Calculated properties

Y2HfTi3Ir4 (C222) | PBEsol | bulk modulus 155 GPa
Cs2Cd2OSe2 (C2/m) | PBEsol | bulk modulus 25 GPa
La2GaNiB2N2 (P-4m2) | SevenNet-0 (machine-learned potential) | bulk modulus 161 GPa
Al₃CoCu₂ (No. 12) | MACE-MPA-0 (machine-learned potential) | bulk modulus 151 GPa
Mg4PtAu3Sb4 (P-43m) | PBEsol | bulk modulus 86 GPa
HfN₃TiV (No. 44) | PET-OMat-S (machine-learned potential) | bulk modulus 251 GPa
TiRh2Ga (I4/mmm) | PET-OMat-S (machine-learned potential) | bulk modulus 194 GPa
K2NaBi (P63/mmc) | PBEsol | bulk modulus 14 GPa
Cu₂Ir₂MoW₃ (No. 21) | PBEsol | bulk modulus 295 GPa
Y2Ru4Ge2AsP (Amm2) | HSE06 | bulk modulus 160 GPa
WNi3Zn2 (P4/mmm) | PET-OMat-S (machine-learned potential) | bulk modulus 173 GPa
rock-salt SeSn | PBEsol | bulk modulus 55 GPa [experiment: SeSn (alpha-SeSn, GeS type, orthorhombic Pnma): bulk modulus = 31.1 GPa (synchrotron powder XRD in DAC)]
Pb (Fm-3m) | PBEsol | bulk modulus 47 GPa [experiment: bulk modulus = 44 GPa (298 K)]
Nb₂P₃Ta (No. 109) | MACE-MPA-0 (machine-learned potential) | bulk modulus 207 GPa
F₆InNaZr (No. 149) | PET-MAD-S 1.6 (machine-learned potential) | bulk modulus 26 GPa
AgF₆Fr₂Ga (No. 225) | HSE03 | bulk modulus 41 GPa
Ge₇Si₄Sn (No. 1) | PET-MAD-S 1.6 (machine-learned potential) | bulk modulus 69 GPa
Ca₃GaO (No. 221) | r2SCAN | bulk modulus 56 GPa
As₃Ga₇Sb₄ (No. 160) | PET-MAD-S 1.6+D3(BJ) (machine-learned potential) | bulk modulus 58 GPa
B₂FeInO₆ (No. 148) | MACE-MPA-0 (machine-learned potential) (remark: not the ground state) | bulk modulus 152 GPa
AlN (No. 136) | PET-OMAD-S (machine-learned potential) | bulk modulus 183 GPa [experiment: AlN (wurtzite, P63mc): bulk modulus = 210.4 GPa (derived from measured elastic constants)]
BaCdSn (No. 194) | PET-OMAD-S (machine-learned potential) | bulk modulus 31 GPa
MoSbSi (No. 107) | PBEsol | bulk modulus 143 GPa
Cl₆MnRbSc (No. 149) | MACE-MPA-0 (machine-learned potential) | bulk modulus 17 GPa